Calculated properties

According to DFT (r2SCAN), molybdenum trioxide in Pm3̄m, no. 221 has a volume per atom of 13.6 A^3/atom. In experiments on MoO3 (Pnma), the volume is 12.69 Å³/atom (diffraction). At the rSCAN level, an ultrathin sheet of ordered PtTe₁.₂₅S₀.₇₅ (remark: doubtful) shows an E_vac − E_VBM of 5.06 eV. According to DFT (r2SCAN), an ultrathin sheet of boron nitride in Fmm2, no. 42 (number of layers: 2) has an E_vac − E_VBM of 5.97 eV. At the PET-OMat-S (machine-learned potential) level, a neutral arsenic antisite on the phosphorus site in ZnSiPAs in R3m, no. 160 (28-atom host supercell, chemical potentials taken from the elemental phases) shows a defect formation enthalpy ΔH_f of 0.39 eV. At the DFT-PBEsol level, ordered RuGe₀.₅Si₀.₅(100) in P2₁, no. 4 (t_film = 9.5 Å) shows a nearest-neighbor distance averaged over all atoms of 2.430 Å, a separation of the film's two opposite outermost atomic planes of 8.043 Å and a closest atom–atom distance of 2.373 Å. According to DFT-PBEsol, Cu₃Sc in I4/mmm, no. 139 has a DOS near E_F (about ±0.2 eV) of 0.478 states/eV per atom and a Fermi velocity averaged over the Fermi surface of 4.961 10⁵ m/s. At the DFT (r2SCAN) level, mercury at the indium position in corundum-type indium oxide (on 1 of 12 sublattice sites) shows a net μ_spin per cell of 1 μB and a maximum spin magnetic moment on a single atom of 0.138 μB. According to PBE+D3(BJ), a sheet of HfZrSe2Te2 in Pm (3 layers) has a DOS near E_F (about ±0.2 eV) of 0.207 states/eV per atom.